DFT results

According to r2SCAN+rVV10, MnNb2Rh3 in P4/mmm (remark: not the ground state) has a D(E) averaged from about 0.2 eV below to about 0.2 eV above EF of 0.777 states/eV per atom, a spin polarization near the Fermi level of 11.69 % and a maximum spin magnetic moment on a single atom of 3.990 μB.
According to PET-MAD-S 1.6 (machine-learned potential), NiSn in Pmmn has a frequency of the lowest Γ-point optical mode (negative values denote imaginary frequencies) of 81.55 cm-1.
According to r2SCAN, LiCd2AlSe4 in I-4 has an electron effective mass of 0.19 m_e.
According to TM, Mg3CdO4 in C2/m has a calculated direct band gap of 2.820 eV.
At the AM05 level, MgLa2YN in P4/mmm shows a mean atomic volume of 24.6 Å³/atom.
At the GFN1-xTB (tight binding) level, SiGe7 in P-4m2 (at p = 4 GPa) (remark: without LO-TO splitting) shows a top zone-centre optical mode of 346 cm-1.
At the PBEsol level, NbRhGe in F-43m (+1.5% uniaxial strain parallel to [110]) (remark: doubtful) shows an average high-frequency dielectric constant of 22.86 and a zero-frequency electronic refractive index (directional average) of 4.781.
At the r2SCAN+SOC level, LaAu2ZnSi in I-4m2 (with the lattice vectors of LaAu2ZnAl) shows a calculated band gap of 0.00 eV.
According to PET-OMAD-S (machine-learned potential), Nb2TaMo in Pmmm (remark: without LO-TO splitting) has a top zone-centre optical mode of 235 cm-1.
At the OFR2 level, L21 MnCo2Sn (+1.5% uniaxial strain parallel to [110]) shows a magnetic moment of 1.26 μB per atom. Measurements on unstrained MnCo2Sn (Fm-3m) find a saturation moment per atom of 1.27 μB (saturation magnetisation).
According to HSE12s, Cu2HgSnSe2Te2 in Fmm2 (remark: doubtful) has a calculated band gap of 0.40 eV.
At the PET-OMat-S (machine-learned potential) level, IrCo3Al4 in P4/mmm shows a ΔHf of -0.69 eV/atom.
According to LDA, TlCdBiCl6 in P312 has an electron effective mass of 0.96 m_e.
According to LDA, Ba2CaSb2 in P-3m1 (remark: doubtful: the gap is so narrow that the bands may be inverted) has a harmonic mean of the directional hole effective masses of 0.239 m_e.
At the LDA level, Ga2AlAs3 in C2221 shows an aggregate compressional wave velocity VP of 5.238 km s⁻¹, a polycrystalline transverse sound velocity of 3.033 km s⁻¹ and a Debye temperature from elastic constants of 356.3 K.
According to HSE06, LaBrClI in Pm (+1.12% shear strain between [100] and [010]) (remark: without LO-TO splitting) has a top zone-centre optical mode of 207 cm-1.
At the PBEsol level, CdPtSn2O6 in Cmmm (+1.5% uniaxial strain parallel to [001]) (remark: without LO-TO splitting) shows a top zone-centre optical mode of 701 cm-1.
At the PET-OMat-S (machine-learned potential) level, Sc3PtGa5 in P-62m shows a G_VRH of 59.30 GPa, an E_VRH of 147.2 GPa, an elastic tensor component C11 of 161.7 GPa, an elastic tensor component C12 of 54.51 GPa, an elastic tensor component C13 of 66.22 GPa and an elastic tensor component C33 of 156.3 GPa.
At the PET-MAD-S 1.6 (machine-learned potential) level, YMo5 in P4/mmm shows a ΔHf of 0.17 eV/atom.
According to PBEsol, BaZnCu2P2 in P-3m1 (remark: doubtful: the cell is unstable against strain in DFT) has an elastic tensor component C11 of 156.9 GPa, an elastic tensor component C12 of 74.18 GPa, an elastic tensor component C13 of 50.33 GPa, an elastic tensor component C33 of 143.1 GPa and an elastic tensor component C44 of -48.64 GPa.
According to LDA, MgSbO2F in P21/m (-1% uniaxial strain parallel to [001]) has a mean atomic volume of 12.7 Å³/atom.
At the PBEsol+D3 level, CdHg2ZnTe4 in P-4m2 (+2% (110) biaxial strain, out-of-plane dimension fixed) shows an E_strain of 7.231 meV atom⁻¹ and an average in-plane normal stress (+ tensile, − compressive) of 1.817 GPa.
According to optPBE-vdW, GaAlAs2 in P3m1 (under biaxial strain of +0.5% in the (0001) plane) has a mean atomic volume of 24.1 Å³/atom.
According to HSE06, ZrAuCuIn in F-43m (with the lattice vectors of ZrIrCuIn) has a calculated band gap of 0.00 eV.
According to r2SCAN, CoNi3V2Si6 in Fmm2 has a mean bond length at the Ni site for 8-fold coordination of 2.343 Å.
According to r2SCAN, V2Cu3Ir3 in P-6m2 has a D(E) averaged from about 0.2 eV below to about 0.2 eV above EF of 0.617 states/eV per atom.
According to optPBE-vdW, NaCl-type SnSe (-4.5% uniaxial strain parallel to [111]) has a mean atomic volume of 28.0 Å³/atom. When unstrained SnSe (Fm-3m) is measured, the volume is 27.27 Å³/atom (diffraction).
According to SevenNet-0+D3(BJ) (machine-learned potential), GaIn3As3Sb in P3m1 has a mean atomic volume of 28.6 Å³/atom.
According to PET-MAD-S 1.6 (machine-learned potential), Al2NP in Pmn21 (remark: without LO-TO splitting) has a top zone-centre optical mode of 635 cm-1.
At the HSE06 level, Sr3Sc2O5S in P4/mmm (+0.75% biaxial strain in the (001) plane) shows a calculated direct band gap of 4.692 eV.
According to LDA, NbTiN2 in Pmc21 has a D(E) averaged from about 0.2 eV below to about 0.2 eV above EF of 0.605 states/eV per atom.
According to PBEsol, MgPb2SnSe4 in C2/m (remark: doubtful: the gap is so narrow that the bands may be inverted) has a harmonic mean of the directional hole effective masses of 0.145 m_e.